First-principles data

We ran EAM (force field) on CoPd₂Ni [Pmm2, No. 25] and found that its volume is 13.2 Å³ per atom.
We ran DFT-LDA on a sheet of Hf2ZrS6 [R-3] (2 layers) and found that its electron affinity is 5.56 eV.
We ran GGA-PBEsol on HfZrN₂ [I4₁/amd, No. 141] and found that its volume is 11.6 Å³ per atom.
When Sn₂CSi [P4̄m2, No. 115] is calculated with r²SCAN, the lattice constant a is 3.904 Å and the lattice constant c is 5.599 Å.
We ran r²SCAN on the (010) face of InGa₂Al₂As₅ [Cm, No. 8] (8.2-Å-thick slab) and found that its electron affinity is 3.94 eV.
When a two-dimensional crystal of SnGeS₂ is calculated with PBE0@PBE, the calculated band gap is 2.06 eV.
Experimentally, bulk YOF (R-3m) has a band gap of 7.2 eV (powder). We ran HSE06@PBE on the (100) face of tetragonal YOF [P4/nmm, No. 129] (5.7-Å-thick slab) and found that its calculated smallest direct gap is 5.348 eV.
When neutral antisite iridium on the nickel sublattice (Ir_Ni) (site 3 of 3) in Ni₃IrSi₄ [Pm, No. 6] (32 atoms per supercell, pure elements as reference) is calculated with GGA-PBEsol, the formation energy is -0.40 eV.
Measurements on Co (phase not stated) find a mean surface energy of 1.95 J/m² (at melting point). When the (0001) face of dhcp Co [P6₃/mmc, No. 194] (6.0-Å-thick slab) is calculated with PET-OMat-S (machine-learned potential), the surface energy is 2.11 J/m².
When the (001) surface of MgC2 [I4/mmm] (16.9 Å film) is calculated with GGA-PBEsol (remark: doubtful: the cells may differ in a second way, such as a distortion that only some of them made, so their differences needn't come from the stated change), the electron affinity is 4.88 eV.
We ran PET-OMAD-S (machine-learned potential) on Al₆P₂Sb₃As [Cm, No. 8] and found that its bulk modulus is 62 GPa.
We ran GGA-PBEsol on the (110) face of Ru₂Pt₂NiAl₅ [P4mm, No. 99] (8.7-Å-thick slab) and found that its work function is 4.73 eV.
We ran GGA-PBEsol on the (112̄0) face of YLuO₃ [P3m1, No. 156] (5.4-Å-thick slab) and found that its ionization potential is 3.94 eV.
When the (100) face of AgIn [C2/m, No. 12] (7.2-Å-thick slab) is calculated with r²SCAN, the mean distance to the nearest neighbour is 2.935 Å, the distance between the film's outermost nuclei is 5.229 Å and the shortest distance between two atoms is 2.866 Å.
When the (001) face of rock-salt MgSe (10.9-Å-thick slab) is calculated with r²SCAN, the electron affinity is 2.97 eV.
We ran PBE+D3(BJ) on the (010) face of Sb₄SeTe₅ [C2/m, No. 12] (6.3-Å-thick slab) (remark: doubtful: it includes the strain energy of another functional's geometry) and found that its surface energy is 0.76 J/m².
We ran GGA-PBEsol on the (101̄0) face of PtAu [R3̄m, No. 166] (4.9-Å-thick slab) and found that its density of states within about 0.2 eV of the Fermi level is 0.988 states/eV per atom.
We ran r²SCAN on the (101̄0) face of TiNbRu₄Al₂ [R3̄m, No. 166] (5.0-Å-thick slab) and found that its density of states within about 0.2 eV of the Fermi level is 0.692 states/eV per atom.
When the (010) face of W₃MoSi₈ [Cmmm, No. 65] (11.8-Å-thick slab) is calculated with PET-OMAD-S (machine-learned potential), the surface energy is 2.46 J/m².
When the (001) face of B20 NiSi (11.3-Å-thick slab) is calculated with r²SCAN, the surface energy is 0.87 J/m².
When a neutral germanium vacancy (V_Ge) (site 2 of 6) in Ge₆Si [C2/m, No. 12] (56 atoms/cell) is calculated with GGA-PBE, the mean outward shift of the defect site's first shell of neighbours is -0.353 Å and the largest shift of a host atom is 0.511 Å.
When the (001) face of RuRh [C2/m, No. 12] (4.6-Å-thick slab) is calculated with GGA-PBE, the density of states within about 0.2 eV of the Fermi level is 1.841 states/eV per atom.
In the lab, CoSi2 (Fm-3m) shows a volume of 12.87 Å³/atom (diffraction). We ran GGA-PBE on CaF2-type CoSi₂ and found that its volume is 12.8 Å³ per atom.
We ran GGA-PBEsol on a neutral selenium vacancy (V_Se) (next to 2 Sn and 1 Ti) in a sheet of ZrTiSnSe₆ (27 atoms/cell) and found that its work function is 5.35 eV.